Calculated properties

sodium zinc hafnium oxide Na2ZnHfO4 (space group C2/m, No. 12), (010) face, film 7.8 angstroms in thickness
functional: PBEsol
ionization potential (IP): 4.12 eV

tin sulfide SnS2 (space group Fd-3m, No. 227), (001) face, film 5.3 angstroms in thickness
functional: PBE
ionization potential (IP): 5.94 eV
experiment: SnS2 (2H polytype, hexagonal layered, P-3m1): ionisation energy = 6.44 eV (single crystal, (001) face, 300 K, XPS valence band and secondary electron cut-off)

Sn3SSe5, sheet
functional: r2SCAN
remark: doubtful
ionization potential (IP): 6.49 eV

In3GaN3As(11-20) slab (space group P3m1, No. 156), film 3.6 angstroms in thickness
functional: r2SCAN+rVV10
ionization potential (IP): 5.57 eV

delafossite AgAlO2 (space group R-3m), (11-20) surface, 8.7 Å film
functional: HSE06@PBE
ionization potential (IP): 6.34 eV

Si(111) slab, H-terminated 6.3 Å slab
functional: HSE06
ionization potential (IP): 5.34 eV

2H-GaCuO2(10-10) slab (space group P6_3/mmc, No. 194), film 7.9 angstroms in thickness
functional: r2SCAN+D3(BJ)-ATM
ionization potential (IP): 4.97 eV

HfSSe, neutral Hf vacancy in a sheet, 36-atom cell
functional: HSE06
ionization potential (IP): 6.53 eV

ordered Sn0.5Ge0.5F2 (space group P2_1, No. 4), atomically thin sheet, 2-layer-thick film
functional: rVV10
ionization potential (IP): 6.44 eV

As2Se3, atomically thin sheet
functional: HSE06@PBE
ionization potential (IP): 5.59 eV

antifluorite Mg2Ge (space group Fm-3m), (111) surface, 11.0 Å film
functional: rSCAN
ionization potential (IP): 3.44 eV

ordered CrCl1.5Br1.5, atomically thin sheet
functional: LDA
remark: doubtful
ionization potential (IP): 6.23 eV

cesium sodium iron fluoride Cs2NaFeF6 (space group Fm-3m, No. 225), (110) face, film 6.1 angstroms in thickness
functional: PBEsol
ionization potential (IP): 5.63 eV

VCrO2Cl2 (space group Pmm2, No. 25), atomically thin sheet, 1L
functional: LDA+U
remark: doubtful
ionization potential (IP): 6.43 eV

ordered Ge0.5Sn0.5S0.5Se0.5(11-20) slab (space group R3m, No. 160), film 6.0 angstroms in thickness
functional: PBEsol
ionization potential (IP): 4.47 eV

ordered Sc0.5In0.5N(100) slab (space group C2/m, No. 12), film 20.6 angstroms in thickness
functional: PBEsol
ionization potential (IP): 4.20 eV